We ran r²SCAN on O8 Sc2 V3 (space group C2/m) and found that its compression modulus is 189 GPa.
When As1 Co1 Mn1 (space group Pnma) is calculated with r²SCAN, the compression modulus is 91 GPa.
We ran r²SCAN on Nb6PtIn (space group Pm-3) and found that its compression modulus is 187 GPa.
When Ba2 O13 Ti6 (space group C2/m) is calculated with r²SCAN, the compression modulus is 142 GPa.
We ran r²SCAN on Cu2 Hg1 S2 Se2 Si1 (space group C2) and found that its compression modulus is 73 GPa.
When W2B (space group I4/mcm) is calculated with r²SCAN, the compression modulus is 349 GPa.
When Ba1 Bi2 Mg2 (space group P-3m1) is calculated with r²SCAN, the compression modulus is 35 GPa.
When Co1 N2 Sr2 (space group I4/mmm) is calculated with r²SCAN, the compression modulus is 76 GPa.
When Fe5 Pd7 (space group P4/mmm) is calculated with r²SCAN, the compression modulus is 179 GPa.
When Co2FeAl (space group Fm-3m) is calculated with r²SCAN, the compression modulus is 204 GPa.
When MgGe(BO3)2 (space group R-3) is calculated with r²SCAN, the compression modulus is 168 GPa.
We ran r2SCAN+rVV10 on NaInSi<sub>2</sub>O<sub>6</sub> clinopyroxene and found that its compression modulus is 112 GPa. Experiment gives NaInSi2O6 (C2/c) a bulk modulus of 109 GPa (single crystal, single-crystal X-ray diffraction in a diamond anvil cell to 7.83 GPa).
We ran r²SCAN on B2 Be3 Mn2 (space group C2/m) and found that its compression modulus is 168 GPa.
When spiroffite-type Co<sub>2</sub>Te<sub>3</sub>O<sub>8</sub> is calculated with r2SCAN+U, the compression modulus is 53 GPa. In experiments on Co2Te3O8 (C2/c), the bulk modulus is 40 GPa (powder, synchrotron X-ray diffraction in neon).
When Al2 Ge1 N4 Zn1 (space group Pmn2<sub>1</sub>) is calculated with r²SCAN, the compression modulus is 199 GPa.
We ran r²SCAN on Fe5Al6 (space group Immm) and found that its compression modulus is 129 GPa.